DFT results

formula; space group; system; experiment; method; remark; result
V10Si3O16; R-3m, rhombohedral; -; -; HSE06 hybrid DFT; -; calculated direct band gap 2.89 eV
W8Al; I4/mmm, tetragonal; -; -; r2SCAN meta-GGA; -; K_0 284 GPa
Ba6In2O8(O2); I4/m; -; -; r2SCAN meta-GGA; -; magnetic moment per atom 0.0 μB per atom
(NH4)3MgZn4In2F15; C2; -; -; r2SCAN meta-GGA; -; "calculated density 4.14 g/cc; E_hull (compound itself excluded from the hull) 22 meV per atom; atomisation energy per atom 3.62 eV per atom"
Pb3Bi24ThTe24S4; R3m, rhombohedral; -; -; r2SCAN meta-GGA; -; "calculated density 7.68 g/cc; E_hull (compound itself excluded from the hull) 68 meV per atom; atomisation energy per atom 2.73 eV per atom; density of states at the Fermi energy 0.28 per eV per atom"
Dy4Be3Al3As9; P-3m1, trigonal; -; -; r2SCAN meta-GGA; -; K_0 66 GPa
Sr2FeTiO6; P4/mmm, tetragonal; species: O2, start: crystal; -; r2SCANh; the crystal is unstable; energy required to liberate one O2 molecule 0.50 eV per molecule
ordered LiTe0.5S1.5; P2_1/c, monoclinic; -; -; r2SCAN meta-GGA; -; "calculated density 3.18 g/cc; E_hull (compound itself excluded from the hull) -44 meV per atom; atomisation energy per atom 3.17 eV per atom"
copper(I) iodide (CuI); Pnma, orthorhombic; -; -; HSE06+D3; -; magnetic moment per atom 0.0 μB per atom
Ca23TiW7PoO48; P-1, triclinic; -; -; r2SCANh; -; volume 13 Å3/atom
Zr2As; I4/mmm, tetragonal; -; -; a learned potential, on a structure that the potential relaxed and DFT didn't; -; "volume of the MLFF-optimized structure without DFT optimization 19.31 Å3/atom; E_f (MLIP energy and geometry, not DFT-relaxed) -0.997 eV per atom; machine-learned force field energy above the hull of competing phases (MLFF-optimised geometry, not optimised by DFT) 51 meV per atom"
ilmenite-type zinc metastannate; R-3, rhombohedral; -; band gap = 3.7 eV (powder, optical absorption), optical gap = 3.7 eV (at an unstated temperature, by optical absorption); HSE06 hybrid DFT; -; "calculated direct band gap 3.50 eV; calculated E_g^SOC 3.43 eV; calculated density 6.75 g/cc; E_hull (compound itself excluded from the hull) 60 meV per atom"
Ba3SrGe2; P21/m; (001) surface; -; GGA-PBEsol; -; surface formation energy 0.5 J/m^2
Cs2ZnTe2; P42/mcm; -; -; r2SCAN+rVV10; -; magnetic moment per atom 0.0 μB per atom
LiZr3Ga2N; Fd-3m, cubic; -; -; r2SCAN meta-GGA; -; "calculated density 6.37 g/cc; E_hull (compound itself excluded from the hull) 67 meV per atom; atomisation energy per atom 5.07 eV per atom; density of states at the Fermi energy 0.63 per eV per atom"
Cu8Ni4Fe3AlS16; P-4, tetragonal; -; -; r2SCAN meta-GGA; -; enthalpy of formation -0.5 eV per atom
ordered In0.5Ga0.5As; Pca2_1, orthorhombic; -; -; r2SCAN+rVV10; -; magnetic moment per atom 0.0 μB per atom
CsCu2PaS4; C2/m; -; -; HSE06 hybrid DFT; -; calculated electronic band gap 2.0 eV
Zr2RhB6; Pbam; -; -; r2SCAN meta-GGA; -; magnetic moment per atom 0.0 μB per atom
PaO(BO3); C2/m; -; -; r2SCAN+rVV10; -; "calculated density 5.88 g/cc; atomisation energy per atom 7.27 eV per atom"
LiHgBO3; C2/c, monoclinic; -; -; DD-RSH-CAM with spin-orbit coupling; -; offset of the lowest direct gap above the band gap calculated with DD-RSH-CAM 0.47 eV
Eu4ZrN4; C2/c, monoclinic; -; -; r2SCAN meta-GGA; -; "calculated density 8.05 g/cc; E_hull (compound itself excluded from the hull) 69 meV per atom; atomisation energy per atom 5.02 eV per atom; density of states at the Fermi energy 1.01 per eV per atom"
ZrRuIr2; P4/mmm, tetragonal; (101) surface; -; r2SCAN meta-GGA; -; surface formation energy 2.7 J/m^2
La3BiO4Se3; Amm2, orthorhombic; -; -; DD-RSH-CAM with spin-orbit coupling; -; calculated electronic band gap 2.2 eV